crystal; symmetry; system; functional; result; measured
Mg2C; Fm-3m; -; AM05; lowest zone-centre optic mode frequency (negative when imaginary) 375.5 cm^-1; -
Nb2ZrCN2; P3m1; -; PET-OMAD-S (machine-learned potential); incompressibility 266 GPa; -
Sc3C2Cl; P-3m1; -; SevenNet-0 (machine-learned potential); "C44 51.26 GPa; Poisson's ratio (Hill) 0.262; polycrystalline longitudinal sound velocity 7.435 km s⁻¹; aggregate shear-wave velocity V_S 4.224 km s⁻¹; Debye temperature (elastic) 571.6 K"; -
SnSe; Fm-3m; on the lattice of PbSe; SevenNet-l3i5 (machine-learned potential); incompressibility 33 GPa; unstrained SnSe (GeS-type orthorhombic (Phase I), Pnma): bulk modulus = 39.8 GPa (powder, 300 K, EOS fit to synchrotron XRD P-V data)
GaInPAs; P3m1; +1.2% biaxial strain in the (0001) plane; DFT-r2SCAN; "strain energy 2.962 meV atom⁻¹; direction-averaged in-plane stress σ_ip (positive for tension) 1.662 GPa"; -
Hg2La; P6/mmm; -1% biaxial strain in the (0001) plane; PET-OMat-S (machine-learned potential); "strain energy 1.432 meV atom⁻¹; direction-averaged in-plane stress σ_ip (positive for tension) -0.867 GPa"; -
TiKOTe; Pmm2; +2% biaxial strain in the (010) plane; DFT-PBE; total magnetic moment per atom 0.27 Bohr magnetons per atom; -
SnTiSe4; Cmmm; -; DFT-r2SCAN; formation energy from the elements -0.67 eV/atom; -